Computed values

| Crystal | Space group | Case | Functional | Remark | Result | experimental value |
|---|---|---|---|---|---|---|
| Sr2MgPt2Sn3 (010) surface | Cm | thickness t = 11.1 Å | r2SCAN meta-GGA | - | surface energy 0.95 J m-2 | - |
| SrCu3Ge2 (100) surface | C2/m | thickness t = 7.1 Å | DFT (PBEsol) | - | work function Φ 3.73 eV | - |
| 3R-gallium selenide | - | Ta_{Se} center (site 1 of 2), Ta doping level: 7.14% | HSE06 hybrid DFT | doubtful | calculated largest spacing between adjacent energy levels near the Fermi level 0.841 eV | undoped GaSe (R3m): band gap 2.0 eV |
| Zr3CuAl3Si2 | P31m | neutral Si_{Al} center, 54-atom supercell, elemental reference states | HSE06 hybrid DFT | doubtful: it includes the strain energy of another functional's geometry | E_form 0.69 eV | - |
| Heusler Co2FeSi | - | W_{Fe} center, 1 out of 8 | MVS | - | density of states N(E) averaged over approximately EF ± 0.4 eV 0.303 states/eV per atom; net spin magnetization integrated over the cell 45.68 Bohr magnetons; highest spin moment of any atom 3.122 Bohr magnetons | - |
| KTlCu2Cl4 | I222 | (100) surface, 11.0 Å film | DFT (PBEsol) | - | CBM depth below vacuum 3.51 eV | - |
| Mo2RhCo | P4/mmm | W_{Mo} center, 1 out of 16 | vdW-DF3-opt2 | - | density of states N(E) averaged over approximately EF ± 0.4 eV 0.743 states/eV per atom | - |
| YNiSiN | - | (100)-oriented film, roughly 7 angstroms thick, using the ordered phase's crystallographic axes, outermost nickel atoms replaced by iron | r2SCAN meta-GGA | doubtful | work function Φ 3.70 eV | - |